DFT results

When ZnSe [P4₂/mnm, no. 136] is calculated with r2SCAN meta-GGA, the theoretical E_gap is 2.1 eV. In the lab, ZnSe (F-43m) shows a band gap of 2.7 eV (p-type).

We ran PBE+U on V2MnCoSb2 [R3m] and found that its theoretical E_gap is 0.5 eV.

We ran GGA-PBE on an atomically thin sheet of SbInSe₂Te and found that its theoretical E_gap is 0.2 eV.

We ran DFT-LDA on SnWO₅ [Pmm2, no. 25] and found that its theoretical E_gap is 0.7 eV.

When ZrTi₆PtSi₈ [Pm, no. 6] (uniaxial ε_[001] = +2.25%, ε⊥ = 0) is calculated with r2SCAN meta-GGA, the theoretical E_gap is 0.0 eV.

When Ru₂AsS [Pmm2, no. 25] is calculated with DFT-LDA, the theoretical E_gap is 0.0 eV.

We ran PBE0@PBE on CaCdC2O6 [R-3] and found that its theoretical E_gap is 6.3 eV.

We ran DFT-LDA on InS [P6₃/mmc, no. 194] (relaxed from P63/mmc) and found that its theoretical E_gap is 0.5 eV. In the lab, InS (orthorhombic, Pnnm) shows a band gap of 1.9 eV.

We ran HSE06@PBE on γ-GaSe (+3% equibiaxial strain in (0001), other strain components zero) and found that its theoretical E_gap is 0.9 eV. Experiment gives unstrained GaSe (R3m) a band gap of 2.1 eV (Photoluminescence).

We ran PW91 on cubic perovskite BaRuO₃ [Pm3̄m, no. 221] and found that its theoretical E_gap is 0.0 eV.

When InGaAl₂O₆ [P3̄m1, no. 164] is calculated with HSE06@PBE, the theoretical E_gap is 4.3 eV.

We ran GGA-PBEsol on CsRbSiBrI₅ [Imm2, no. 44] (remark: doubtful: the gap is so narrow that the bands may be crossed or inverted) and found that its theoretical E_gap is 0.1 eV.

When an atomically thin sheet of HfSO₄ is calculated with HSE06@PBE (remark: doubtful: the step to a band edge, which was taken from another method's bands, may not hold here), the theoretical E_gap is 0.4 eV.

We ran PBE0@PBE on ordered CdSe₀.₆Te₀.₄ [Imm2, no. 44] (applied [100]–[001] shear of +3.38%) and found that its theoretical E_gap is 1.5 eV. When CdSe0.6Te0.4 (hexagonal, P63mc) is measured, the band gap is 1.55 eV (film, optical absorption).

When ScIn₂GaO₆ [R3, no. 146] is calculated with PBEsol0, the theoretical E_gap is 4.6 eV.

We ran revPBE on TiPtS2Se2 [P2/m] and found that its theoretical E_gap is 0.0 eV.

We ran WC on Sb4Te2Se [R-3m] (on the lattice of Bi4Te2Se) (remark: doubtful: the gap is so narrow that the bands may be crossed or inverted) and found that its theoretical E_gap is 0.1 eV.

We ran GFN1-xTB (tight binding) on Ag₃CuI₄ [P4̄3m, no. 215] ((110) biaxial strain, ε = +1.6%) and found that its theoretical E_gap is 2.6 eV.

When BaSrNbTiO₆ [Pmmm, no. 47] is calculated with LAK, the theoretical E_gap is 0.0 eV.

We ran GW (G0W0@PBE) on In2GaP3 [I-4m2] and found that its theoretical E_gap is 1.5 eV.

We ran DFT-LDA on barium monoferrite (BaFe₂S₄) [I4/m, no. 87] (-2% [100] uniaxial strain) and found that its theoretical E_gap is 0.3 eV.

When CdPbSTe [R3m, no. 160] is calculated with SCAN, the theoretical E_gap is 0.4 eV.

When NbSi₂CGe₂ [Imm2, no. 44] is calculated with GGA-PBE, the theoretical E_gap is 0.0 eV.

We ran HSE06@PBE on Li₉P₂N [R3̄m, no. 166] ((101̄0) biaxial strain, ε = -3%) and found that its theoretical E_gap is 1.7 eV.